## YPS(100) (Pnma, #62), top layer P, then YS, from the bulk band edges
r²SCAN results
ionization potential (IP): 4.43 eV

## InGa7O12 (P-1), (100) surface, ending in O over Ga, O and Ga, from the bulk band edges
r²SCAN results
ionization potential (IP): 8.35 eV

## CdSc2Se4 (Fd-3m), (111) surface, ending in half a plane of Sc over Cd, from the bulk band edges
HSE results
ionization potential (IP): 5.30 eV

## indium phosphide (InP), (110)-oriented surface, top layer InP, then InP, from the bulk band edges
r2SCAN+rVV10 results
ionization potential (IP): 5.38 eV
lab value: ionisation energy = 5.69 eV ((110) face, photoelectric threshold)